Compound & Space group & System & Method & Remark & Ionization potential [eV] & measured \\
\hline
CdSiAs2 & R3m & (11-20) surface, 4.2 Å film & DFT (PBE) & - & 5.4 & - \\
(11$\bar{2}$0)-oriented wurtzite InN surface & - & film thickness 3.6 Å & PBE+D3(BJ) & - & 5.4 & - \\
(001)-oriented trirutile-type Li$_{2}$TiF$_{6}$ surface & - & film thickness 9.1 Å & r²SCAN+D3(BJ)-ATM & - & 8.9 & - \\
AgInCl4 & C2/m & sheet, 2 layers & revTPSS & - & 6.6 & - \\
alpha-GeSe & Pnma, no. 62 & isolated sheet, thickness of 2 layers & rev-vdW-DF2 & - & 4.7 & GeSe (orthorhombic layered, Pnma): ionisation energy = 5.48 eV (XPS) \\
(11$\bar{2}$0)-oriented ZnSiN$_{2}$ surface & R3m, no. 160 & film thickness 7.6 Å & HSE06@PBE & - & 6.5 & - \\
rock-salt CaTe & Fm-3m & (110) surface, 11.1 Å film & DFT-LDA & - & 4.1 & - \\
(11$\bar{2}$0)-oriented ferroelectric LiTaO$_{3}$ surface & R3c, no. 161 & film thickness 7.7 Å & PBE0@PBE & - & 8.6 & - \\
ordered Mg$_{0.5}$Zn$_{0.5}$O & - & (11$\bar{2}$0) thin film, slab thickness ca. 8 Å, Miller indices {110} in the underlying cubic lattice, Sn substitution at the outermost Mg positions & DFT (PBEsol) & - & 5.3 & - \\
(10$\bar{1}$0)-oriented MgTe surface & P6$_{3}$mc, no. 186 & film thickness 11.8 Å & PBE+D3 & - & 5.7 & - \\
(11$\bar{2}$0)-oriented α-AlH$_{3}$ surface & - & film thickness 11.2 Å & PBEsol+D3(BJ) & - & 6.5 & - \\
In2GaP3 & I-4m2 & (100) surface, 8.1 Å film & HSE06@PBE & - & 5.6 & - \\
(010)-oriented AlGa$_{2}$As$_{3}$ surface & Cmc2$_{1}$, no. 36 & film thickness 3.5 Å & HSE06@PBE & - & 5.9 & - \\
(11$\bar{2}$0)-oriented wurtzite AlP surface & P6$_{3}$mc, no. 186 & film thickness 5.8 Å & DFT (PBEsol) & - & 5.8 & - \\
tetragonal sodium gallium telluride (NaGaTe₂) & #140 & (101) surface plane, 7.8 Å film & HSE06@PBE & - & 5.4 & - \\
PbSnI$_{6}$ & R3, no. 146 & isolated sheet, thickness of 2 layers & r2SCAN meta-GGA & - & 6.4 & - \\
(110)-oriented chalcopyrite CaGeN$_{2}$ surface & - & film thickness 7.7 Å & r²SCAN+D3(BJ) & - & 4.7 & - \\
(10$\bar{1}$0)-oriented Sc$_{2}$GaN$_{3}$ surface & P$\bar{3}$m1, no. 164 & film thickness 10.8 Å & DFT (PBEsol) & - & 4.3 & - \\
(110)-oriented zinc-blende GaSb surface & F$\bar{4}$3m, no. 216 & film thickness 6.6 Å & PW91 & - & 4.5 & ionisation energy = 4.76 eV (single crystal, (110) face, photoelectric threshold) \\
(111)-oriented CaCl$_{2}$ surface & Fm$\bar{3}$m, no. 225 & film thickness 15.3 Å & DFT (PBEsol) & - & 7.3 & - \\
(110)-oriented 3C-GaP surface & - & film thickness 5.8 Å & DFT (PBEsol) & - & 5.4 & ionisation energy = 6.01 eV ((110) face) \\
(100)-oriented TiSiO$_{4}$ surface & Cmmm, no. 65 & film thickness 12.6 Å & DFT (PBEsol) & - & 7.6 & - \\
InGaN2 & Pmc21 & (010) surface, 11.8 Å film & DFT-LDA & - & 5.5 & - \\
(100)-oriented BaTa$_{2}$O$_{6}$ surface & Pbam, no. 55 & film thickness 6.1 Å & DFT (PBEsol) & - & 5.7 & - \\
Mg3Cd2O5 & Immm & (010) surface, 6.7 Å film & r²SCAN+D3(BJ)-ATM & - & 5.2 & - \\
GeO2 & Pa-3 & (001) surface, 7.1 Å film & PBEsol+D3 & - & 8.0 & - \\
CdCl2-type NiCl2 & R-3m & sheet, 3 layers & DFT-LDA & - & 6.4 & - \\
ordered Hf$_{0.5}$Zr$_{0.5}$S$_{2}$ & P2/m, no. 10 & isolated sheet, thickness of 3 layers & optB88-vdW & - & 6.8 & - \\
3R-MoSe$_{2}$ & - & isolated sheet, thickness of 2 layers & r²SCAN+rVV10 & doubtful & 5.3 & - \\
(11$\bar{2}$0)-oriented Li$_{4}$CdP$_{2}$ surface & R$\bar{3}$m, no. 166 & film thickness 4.4 Å & HSE06@PBE & - & 4.3 & - \\
(010)-oriented ordered Si$_{0.5}$Sn$_{0.5}$ surface & Imm2, no. 44 & H-terminated 6.3 Å slab & DFT-LDA & - & 4.4 & - \\
InTe & P6$_{3}$/mmc, no. 194 & isolated sheet, thickness of 2 layers & PBE+D2 & - & 5.1 & - \\